Calculated properties

According to optB88-vdW, monoclinic Li2TiO3 [C2/c, No. 15] (-1.6% biaxial strain in the (001) plane) has a CBM effective mass of 1.02 m_e. According to rSCAN, cubic CaTiO3 [Pm-3m] has a theoretical E_gap of 2.33 eV. Measurements on CaTiO3 (Pnma) find a band gap of 3.3 eV (powder, diffuse reflectance). At the GGA-PBE level, ZnAl2O4 spinel (-2.4% biaxial strain in the (001) plane, other dimensions held) (remark: doubtful: the differences between the cells may be largely numerical noise or rounding) shows a CBM effective mass of 0.36 m_e. According to MACE-MPA-0 (machine-learned potential), In8P3NAs4 [R3m] has a bulk elastic modulus of 60 GPa. At the GGA-PBEsol level, LaMnSi2 [Cmcm] (+2% biaxial strain in the (010) plane) shows a magnetization M of 0.44 μ_B/atom. In experiments on LaMnSi2 (Cmcm), the net moment is 0.45 μB/atom (extrapolated to infinite field, at 4.2 K, by magnetic measurements, on a polycrystal). At the GGA-PBEsol level, monoclinic YLuSi2O7 [C2, No. 5] (at 6 GPa) shows a theoretical E_gap of 4.79 eV. At the r²SCAN level, tetragonal ordered KI0.5Br0.5 [P4/mmm, No. 123] shows an E_form of -1.94 eV per atom. At the SCAN level, hexagonal MnS [P63/mmc, No. 194] (-1.6% uniaxial strain along [11-20]) shows a magnetization M of 0.00 μ_B/atom.